Calculations on Ti$_{2}$VS$_{2}$Se$_{4}$ in P3m1, trigonal with rev-vdW-DF2 yield a lattice constant a of 3.420 Å, a lattice constant c of 17.81 Å, a density of 4.847 g/cm³ and a mean distance to the nearest neighbour of 2.472 Å.
Calculations on Zr$_{2}$PO in R$\bar{3}$m, rhombohedral (at 7.5 GPa) with PBEsol (remark: doubtful: the average over energy may be far from the value at the Fermi level itself, and can even change the other way) yield a density of states within about 0.2 eV of the Fermi level of 0.534 states/eV per atom.
With PBEsol, we obtain for SnSi$_{2}$C$_{3}$ in P6$_{3}$mc, hexagonal an energy of formation of 0.2 eV per atom.
With r²SCAN+rVV10, we obtain for MgPbS$_{2}$ in R3m, rhombohedral a volume of 28 Å³ per atom.
Calculations on WMo$_{3}$ in P2/m, monoclinic (+4.5% uniaxial strain along [100], other dimensions held) with SCAN yield a density of states within about 0.2 eV of the Fermi level of 0.520 states/eV per atom and a mean Fermi velocity of 7.505 10⁵ m/s.
Calculations on PtPdSi2 in Cc (+1% biaxial strain in the (010) plane) with PBE yield a longest distance from Si to its first shell of neighbours of 2.926 Å and a strain normal to the (010) plane of -0.936 %.
Calculations on Au3In in Fm-3m with PET-OMat-S (machine-learned potential) (remark: without LO-TO splitting) yield a top optical phonon of 116 cm⁻¹.
Calculations on fcc cobalt with LDA yield a density of states within about 0.2 eV of the Fermi level of 1.176 states/eV per atom, a mean Fermi velocity of 3.650 10⁵ m/s, a spin polarisation near the Fermi level of -71.83 % and a largest spin moment on one atom of 1.638 μB. Measurements on Co (cubic close-packed (fcc), nanocrystalline, Fm-3m) find an ordered moment of 1.8 μB (film, 21.6 nm, for Co, 300 K, SQUID magnetometry).
Calculations on rock-salt zinc oxide with rSCAN (remark: doubtful: it includes the strain energy of another functional's geometry) yield an energy of formation of -1.6 eV per atom. Measurements on ZnO (zincite, P63mc) find a formation enthalpy of -348.3 kJ/mol (298 K).
Calculations on Ti$_{3}$SiO$_{8}$ in Cmmm, orthorhombic (+1.2% shear strain between [010] and [100]) with PBEsol (remark: doubtful) yield a mean electron mass of 1.07 electron masses.
With LDA, we obtain for TiCr$_{3}$Se$_{6}$ in R3, rhombohedral a net moment of 0.2 μB per atom.
With r2SCAN, we obtain for thorium germanate in I4$_{1}$/amd, tetragonal (-3% uniaxial strain along [100]) a volume of 14 Å³ per atom. In experiments on unstrained ThGeO4 (I41/amd), the volume is 14.24 Å³/atom (diffraction).
Calculations on Mg$_{3}$SiSe in P3m1, trigonal with PBEsol yield an energy of formation of -0.4 eV per atom.
With PBE, we obtain for SnGeSi2O8 in Cmmm (+1.6% biaxial strain in the (001) plane, other dimensions held) a mean distance to the nearest neighbour of 1.867 Å, a shortest distance from Sn to its first shell of neighbours of 2.021 Å and a longest distance from Sn to its first shell of neighbours of 2.106 Å.
Calculations on Ti3HfCN3 in Amm2 (+2.25% biaxial strain in the (100) plane) with PBE yield a longest distance from N to its first shell of neighbours of 2.298 Å and a strain normal to the (100) plane of -1.263 %.
With rev-vdW-DF2, we obtain for WMoO$_{6}$ in P2$_{1}$/m, monoclinic (+1% biaxial strain in the (001) plane) a lattice constant a of 3.878 Å, a lattice constant b of 3.776 Å, a lattice constant c of 13.99 Å, a density of 6.091 g/cm³, a mean distance to the nearest neighbour of 1.790 Å and a shortest distance from W to its first shell of neighbours of 1.708 Å.
Calculations on MnFe$_{2}$CoNi$_{8}$ in Pmm2, orthorhombic (+2.4% uniaxial strain along [010], other dimensions held) with RPBE yield a density of states within about 0.4 eV of the Fermi level of 0.802 states/eV per atom, a spin polarisation near the Fermi level of -43.74 % and a largest spin moment on one atom of 3.436 μB.
With PBE, we obtain for Sn$_{2}$STe in P4/mmm, tetragonal (on the lattice of Ge2STe) a mean distance to the nearest neighbour of 2.877 Å and a mean distance from the Sn site to its 6 nearest neighbours of 2.877 Å.
With PBE, we obtain for tantalum pentoxide in Pmmn, orthorhombic (at 3 GPa) a change in volume of -1.497 %.
Calculations on CeCuSnH in P$\bar{3}$m1, trigonal with SevenNet-l3i5+D3(BJ) (machine-learned potential) yield a lowest optical phonon at the zone centre (negative if imaginary) of 78.64 cm⁻¹.
With LDA, we obtain for AlB$_{2}$N$_{2}$Sb in Cm, monoclinic a volume of 15 Å³ per atom.
Calculations on BaNi2Si2O7 in Cmcm with PBE+U yield an energy of formation of -2.6 eV per atom.
With PET-OMAD-S (machine-learned potential), we obtain for MgSe2 in P63/mmc a volume of 24 Å³ per atom.
With PBE, we obtain for beta-Cu2P2O7 in C2/m a theoretical smallest direct gap of 0.822 eV.